DFT results

hexagonal CdTe (11-20) surface, 4.7 Å thick layer by PBEsol+D3(BJ) → calculated electronic band gap 2.5 eV [lab value: CdTe (P63mc): band gap 1.47 eV (film, UV-Vis absorption)]
SiGeN2O (Cc) by PBE+D3(BJ) → calculated electronic band gap 3.9 eV
HfSnW2O10 (Cm) by rev-vdW-DF2 → orientationally averaged effective hole mass (harmonic average) 2.458 mₑ
ordered W0.5Mo0.5Se2 (P-6m2), neutral Se-on-Mo antisite (Se_Mo), 24-atom simulation cell by vdW-DF-cx (remark: doubtful: the moment doesn't fit the electron count, so bands are partly filled on this k-mesh) → net μ_spin per cell 0.601 μB, largest on-site spin moment 0.183 μB
CoNiAlIn (I4/mmm) by PBEsol → total magnetic moment per atom 0.2 μB/atom
IrNiGeSi (110) surface (Pmm2), 9.1 Å thick layer by r²SCAN+rVV10 (remark: doubtful: it includes the strain energy of another functional's geometry) → surface energy per unit area 1.3 J/m2
LiNbO3 (001) surface (C2/c), 19.6 Å thick layer by PBE0@PBE → calculated electronic band gap 5.2 eV [lab value: bulk LiNbO3 (trigonal, R3c): band gap 4.2 eV (single crystal)]
Na2Te (Fm-3m), neutral Te interstitial, 24-atom cell by HSE06@PBE → calculated largest eigenvalue gap in the neighborhood of the Fermi level 1.945 eV, calculated ε(lowest unoccupied) − ε(highest occupied) 1.945 eV
ordered Sn0.125Ge0.125Si0.75O2 (C2/m) by r²SCAN (remark: doubtful: it includes the strain energy of another functional's geometry) → enthalpy of formation -2.6 eV per atom
ordered LiGa0.5Al0.5O2 (010) surface (C2/m), 4.3 Å thick layer by PBE → surface energy per unit area 1.8 J/m2
TaC, slab model of the (001) surface, approximately 13 Å thick, with Mo on the outermost Ta sites by PW91 → density of states within about 0.2 eV of the Fermi energy 0.431 states/eV per atom
BiTe (P-3m1), neutral O interstitial, 36-atom cell by PBE+D3(BJ) → calculated ε(lowest unoccupied) − ε(highest occupied) 0.086 eV